Task: estimate the DFT (LDA) result for TaKSe$_{2}$ [P$\bar{6}$m2, #187].
Answer: atomic volume 21 Å^3/atom

Q: What does HSE12 give for In$_{2}$Hf$_{2}$N [R$\bar{3}$m, #166]?
A: The atomic volume is 19 Å^3/atom.

Q: What does BEEF-vdW give for hcp Pb (hexagonal close-packed starting structure)?
A: The atomic volume is 33 Å^3/atom.
Experimentally, it has a volume of 29.31 Å³/atom (diffraction).

Q: What does PET-OMAD-S (machine-learned potential) give for GaLuRb$_{2}$BrCl$_{5}$ [P1, #1] (remark: doubtful)?
A: The atomic volume is 31 Å^3/atom.